Computed values

We ran DFT-r2SCAN on CdGa2SnO6 in R3 and found that its bulk elastic modulus is 179 GPa.

When cubic Ni4TiGeO8 in F-43m is calculated with DFT-r2SCAN, the volume per atom is 10 Å³/atom.

When triclinic In7SbSe20 in P1 is calculated with r2SCAN+rVV10, the net magnetic moment μ is 0.0 μB per atom.

We ran r2SCAN+rVV10 on trigonal Dy2O2(CN2) in P-3m1 and found that its shear modulus is 22 GPa and its E is 61 GPa.

We ran DFT-r2SCAN on orthorhombic ThRu2B2 in Fddd and found that its shear modulus is 60 GPa and its E is 164 GPa.

We ran DFT-r2SCAN on Cu2As2O7 in C2/c and found that its calculated band gap is 1.4 eV.

When trigonal BaMg2O3 in P-3m1 is calculated with DFT-r2SCAN, the shear modulus is 60 GPa and the E is 153 GPa.

We ran DFT-r2SCAN on cubic Ta2WOs in Fm-3m and found that its E_form is -0.4 eV atom⁻¹.

When cubic Hf3Ru4In(110) in Im-3m (slab: large) is calculated with DFT-r2SCAN, the r²SCAN adsorption energy of H2O is -0.88 eV, the r²SCAN adsorption energy of NH3 is -1.12 eV and the H2O adsorption energy minus NH3 adsorption energy with the r2SCAN meta-GGA functional is 0.239 eV.

We ran DFT-r2SCAN on Tc2P3 in C2/m and found that its E_form is -0.6 eV atom⁻¹.

We ran HSEsol on triclinic LuBi7Zn16V8O48 in P1 and found that its calculated band gap with SOC is 4.08 eV, its calculated density is 6.36 g/cm³ and its energy relative to competing phases is 22 meV/atom.

When orthorhombic K2TeSe2 in Cmc21 is calculated with DFT-HSE06, the calculated band gap is 1.3 eV.

We ran DFT-r2SCAN on tetragonal MgZr3N4(100) in I4/mmm (remark: on (100), O next to Zr, H to N) and found that its final-state energy for H2O dissociation onto adjacent sites (r2SCAN) is -1.17 eV.

We ran r2SCAN+rVV10 on tetragonal Pr4UN5 in I4/m and found that its volume per atom is 17 Å³/atom.

When ZnAl4S7 in Pmn21 is calculated with r2SCAN+rVV10, the volume per atom is 24 Å³/atom.

When the (112) surface of LiCu3 in I4/mmm is calculated with RPBE (remark: on (112), O next to Li, H to Cu), the dissociative adsorption barrier of gas-phase H2O (RPBE) is 0.64 eV, the RPBE energy barrier for H2O dissociation from the molecularly adsorbed state is 1.03 eV and the DFT-RPBE transition state energy for dissociative chemisorption of H2O is 0.637 eV.

When CsAuTe in Pmma is calculated with r2SCAN, harmonic, the r2SCAN wavenumber of the lowest Γ-point optical phonon (negative when imaginary) is 35 1/cm, the r2SCAN maximum zone-center phonon frequency without the nonanalytic correction is 196 1/cm, the lowest wavenumber of the cell-doubling phonons calculated with r2SCAN (negative if imaginary) is 19 1/cm, the max. imag. phonon freq. (r2SCAN, listed as negative, 0 if none) is 0 1/cm, the highest frequency in the r²SCAN phonon dispersion is 201 1/cm and the mean phonon wavenumber at the r²SCAN level is 71 1/cm.

When monoclinic LiAg7(P2O7)4 in C2 is calculated with DFT-r2SCAN, the largest local moment is 0.44 Bohr magnetons and the saturation magnetization is 0.00 T.

We ran DFT-r2SCAN on the (010) surface of Ta4Ga2N in Pbam and found that its work function Φ is 4.2 eV.

When trigonal In3Se4 in P-3m1 is calculated with vdW-DF3-opt2, the E_form is -0.4 eV atom⁻¹.

We ran r2SCANh on orthorhombic Cu9Al27As18Se17S in Pmm2 and found that its volume per atom is 22 Å³/atom.

We ran DFT-HSE06 on Ba4DyO(BO3)3 in Cm (remark: 4f levels left out) and found that its calculated band gap is 5.4 eV.

When tetragonal Na2Au in I4/mcm is calculated with DFT-r2SCAN, the bulk elastic modulus is 27 GPa.

We ran DFT-r2SCAN on a neutral O vacancy (V_O) in orthorhombic Ba2In2O5 in Ima2 and found that its ΔM_tot per vacancy is 0.00 Bohr magnetons.

We ran DFT-r2SCAN on Nb7B4C4 in Immm and found that its elongation of the equilibrium morphology is 1.02, its flatness of the equilibrium crystal shape is 1.405, its percentage of total facet area from the dominant form in the equilibrium morphology is 62 %, its average surface energy γ_avg of the Wulff particle is 1.96 J/m², its formation energy of a 5 nm nanoparticle is -0.561 eV atom⁻¹ and its Wadell sphericity of the Wulff polyhedron is 0.83.

We ran DFT-r2SCAN on orthorhombic Sc2Pd5Ge3(150) in Cmc21 and found that its work function Φ is 4.0 eV.

When monoclinic Cu2MgSiTe3Se(010) in Cm is calculated with DFT-r2SCAN (remark: on (010), next to Cu, Mg and Te), the final-state energy for H2 dissociation onto adjacent sites (r2SCAN) is 0.22 eV.

When orthorhombic LaPdIn2(112) in Cmcm is calculated with DFT (LDA), the surface energy σ is 1.0 J/m².

When the (110) surface of PrFe4B4 in P42/n is calculated with DFT-r2SCAN, the work function Φ is 2.5 eV.

When NaLa8Ag7O16 in P-1 is calculated with r2SCANh, the calculated band gap with SOC is 3.94 eV, the calculated density is 5.73 g/cm³ and the energy relative to competing phases is 20 meV/atom.

When hexagonal LaTaSi3(0001) in P63/mmc is calculated with DFT-r2SCAN, the surface energy σ is 1.6 J/m².

When orthorhombic BaNb2O6 in Pmma is calculated with r2SCANh, the calculated band gap is 3.4 eV. Experimentally, BaNb2O6 (C2221) has a band gap of 3.77 eV (powder, diffuse reflectance).